Within PBE0, MoF5 (C2/m) (remark: it relaxed far from the starting structure) is found to have a volume of 19.3 Å^3/atom. As measured, it has a volume of 14.65 Å³/atom (diffraction).
Within RPBE, AuGa2 (Fm-3m) is found to have a lattice parameter a of 6.281 Å. In experiments on AuGa2 (Fm-3m), a = 6.07 Å (fluorite type (C1)).
Within vdW-DF3-opt2, cubic NiSe2 is found to have a magnetic moment per atom of 0.00 μ_B/atom.
alpha-W2YbKO8 was studied in LAK, where its site-resolved spin magnetic moment of Yb equals 0.98 μ_B.